DFT results

When a V_As^{0} center (next to 1 Ga and 3 In) in ordered In0.5Ga0.25Al0.25As (R3m, No. 160) (32-atom supercell) is calculated with GGA-PBEsol, the calculated E_gap (HOMO-LUMO) is 0.000 eV.
When a V_Mo^{0} center (site 1 of 2) in ordered W0.5Mo0.5S1.25Se0.75 (P3m1, No. 156) (36-atom supercell) is calculated with PBE+D3(BJ) (remark: doubtful: the moment doesn't fit the electron count, so bands are partly filled on this k-mesh), the calculated E_gap (HOMO-LUMO) is 0.000 eV.
We ran vdW-DF-cx on Sb substituting for Pb (site 1 of 5) in Zn3Pb5O8 (P4mm) (1 in 10) and found that its calculated E_gap (HOMO-LUMO) is 0.000 eV.
When BiSb3Se2Te4 (P1, No. 1) is calculated with HSE06 (remark: doubtful: the k-points may have missed a band edge, or a crossing of bands), the calculated E_gap (HOMO-LUMO) is 0.196 eV.
We ran GGA-PBEsol on a neutral Li interstitial in SnGe3Si8 (P3m1) (36-atom cell) and found that its calculated E_gap (HOMO-LUMO) is 0.000 eV.
We ran PBE+D3(BJ) on a Bi_Te center (next to 3 In and 3 Sb) in a sheet of InSbTe3 (1 out of 12) and found that its calculated E_gap (HOMO-LUMO) is 0.000 eV.
We ran GGA-PBEsol on a H_i^{0} center in half-Heusler TiCoSb (F-43m, No. 216) (24-atom supercell) and found that its calculated E_gap (HOMO-LUMO) is 0.000 eV.
We ran GGA-PBE on a V_Ga^{0} center in cubic GaAs (32-atom supercell) (remark: doubtful: the moment doesn't fit the electron count, so bands are partly filled on this k-mesh) and found that its calculated E_gap (HOMO-LUMO) is 0.000 eV.
When a Pt_Cu center (site 2 of 2) in Cu2TlInSe4 (I-4, No. 82) (1 out of 8) is calculated with GGA-PBEsol, the calculated E_gap (HOMO-LUMO) is 0.000 eV.
We ran r²SCAN on HfMoAs4 (Cm) and found that its calculated E_gap (HOMO-LUMO) is 0.152 eV.
We ran HSE03 on a V_C^{0} center (site 2 of 2) in hexagonal graphite (C) (36-atom supercell) (remark: doubtful: the moment doesn't fit the electron count, so bands are partly filled on this k-mesh) and found that its calculated E_gap (HOMO-LUMO) is 0.000 eV, its total magnetization of the cell is 1 Bohr magnetons and its largest single-site spin moment (m_max) is 0.113 Bohr magnetons.
When F substituting for O (next to 1 In) in Ba3In2O6 (I4/mmm) (16.7% F) is calculated with GGA-PBE, the calculated E_gap (HOMO-LUMO) is 0.000 eV.
We ran GGA-PBEsol on a C_B center in zinc blende BSb (1 out of 27) and found that its calculated E_gap (HOMO-LUMO) is 0.000 eV.
We ran GGA-PBEsol on an O_N center (next to 3 Al and 3 Y) in ordered YSc0.5Al0.5N2 (R3m, No. 160) (1 out of 16) and found that its calculated E_gap (HOMO-LUMO) is 0.000 eV.
When a N_Ge center in ordered Ge0.25Si0.75 (R-3m, No. 166) (1 out of 8) is calculated with GGA-PBE, the calculated E_gap (HOMO-LUMO) is 0.000 eV.
We ran LDA on ordered CuInS0.5Se1.5 (C2, No. 5) and found that its calculated E_gap (HOMO-LUMO) is 0.021 eV.
We ran GGA-PBE on a Mg_Ga center (site 1 of 4) in ordered In0.2Ga0.8As (R3m, No. 160) (1 out of 16) and found that its calculated E_gap (HOMO-LUMO) is 0.000 eV.
When a Ge_As center (site 1 of 2) in BAs (P-6m2, No. 187) (with 5.56% germanium) is calculated with rev-vdW-DF2, the calculated E_gap (HOMO-LUMO) is 0.000 eV and the calculated max. energy gap near EF is 0.224 eV. In the lab, undoped BAs (cubic (zinc blende), F-43m) shows a band gap of 1.82 eV (single crystal, 300 K, UV-visible absorption).
When a V_As^{0} center (site 2 of 2) in ordered AlP0.5As0.5 (P3m1, No. 156) (32-atom supercell) is calculated with r2SCAN0, the calculated E_gap (HOMO-LUMO) is 0.000 eV.
We ran GGA-PBEsol on a Ga_In^{0} center (site 1 of 4) in ordered In0.8Ga0.2As0.8Sb0.2 (Cm, No. 8) (30-atom supercell) and found that its calculated E_gap (HOMO-LUMO) is 0.000 eV.
We ran GGA-PBEsol on a Zn_Ga center (site 5 of 5) in InGa5P2As4 (P3m1, No. 156) (1 out of 15) and found that its calculated E_gap (HOMO-LUMO) is 0.000 eV.
We ran HSE03 on an As_i^{0} center in ordered GaP0.5As0.5 (P3m1, No. 156) (36-atom supercell) (remark: doubtful: the step to a band edge, which was taken from another method's bands, may not hold here) and found that its calculated E_gap (HOMO-LUMO) is 0.117 eV.
When a neutral Cr-on-W antisite in WCr2Si6 (C222) (36-atom cell) is calculated with GGA-PBEsol, the calculated E_gap (HOMO-LUMO) is 0.172 eV.
We ran GGA-PBEsol on a Sb_Ge center (site 2 of 2) in PbGe3O8 (Immm, No. 71) (1 out of 6) and found that its calculated E_gap (HOMO-LUMO) is 0.000 eV.